Computed values

Crystal & Symmetry & Case & Method & Remark & Result & observed \\
\hline
Mn2FeSn & F-43m & - & HSE03 & - & D(E) averaged from about 0.2 eV below to about 0.2 eV above EF 0.523 states/eV per atom; degree of spin polarisation around EF -67.29 %; max. atomic spin moment ms 4.266 Bohr magnetons & - \\
Y3AgZn2 & P4/mmm & - & MACE-MPA-0 (machine-learned potential) & - & bulk modulus K 60 GPa & - \\
LiNO2 & Amm2 & - & LAK & - & theoretical lowest direct bandgap 1.208 eV & - \\
GeRhTi & P6̄2m, No. 189 & - & HSE06 hybrid DFT & doubtful: it includes the strain energy of another functional's geometry & E_f -0.92 eV atom⁻¹ & - \\
Mn₂Nb₅ & R3̄m, No. 166 & - & GGA-PBEsol & - & lowest ω_opt(Γ) (< 0 if imaginary) 143.5 1/cm & - \\
C₄Fe₄LaSr₃ & I4mm, No. 107 & cell parameters taken from Ca₃LaFe₄C₄ & HISS & - & theoretical energy band gap 0.00 eV & - \\
Ta3NbCr2 & P4/mmm & on the lattice of Ta3NbMo2 & GGA-PBEsol & - & D(E) averaged from about 0.2 eV below to about 0.2 eV above EF 1.202 states/eV per atom & - \\
wurtzite CdSe & P63mc & -0.75% uniaxial strain along [11-20] & GGA-PBEsol & - & atomic volume 28.1 Å3/atom & unstrained CdSe (P63mc): volume = 28.05 Å³/atom (diffraction) \\
La₂TeTi & R3̄m, No. 166 & - & PET-OMat-S (machine-learned potential) & not the ground state & lowest ω_opt(Γ) (< 0 if imaginary) 66.10 1/cm & - \\
Fe₂SnTi & Fm3̄m, No. 225 & cell parameters taken from TiRu₂Sn & SevenNet-l3i5 (machine-learned potential) & - & lowest ω_opt(Γ) (< 0 if imaginary) -83.52 1/cm & - \\
O₄SiZn₂-III & - & +4.5% shear, axes [001] and [010] & rigid-ion Morse (force field) & - & strain-induced change in total energy 2.894 meV atom⁻¹; τ_shear 1.679 GPa & - \\
NRuZr & P4/nmm, No. 129 & - & GGA-PBEsol & - & D(E) averaged from about 0.2 eV below to about 0.2 eV above EF 0.734 states/eV per atom; Voigt–Reuss–Hill shear modulus 144.3 GPa; VRH Young's modulus 367.4 GPa; C11 443.7 GPa; C12 226.4 GPa; C13 157.5 GPa & - \\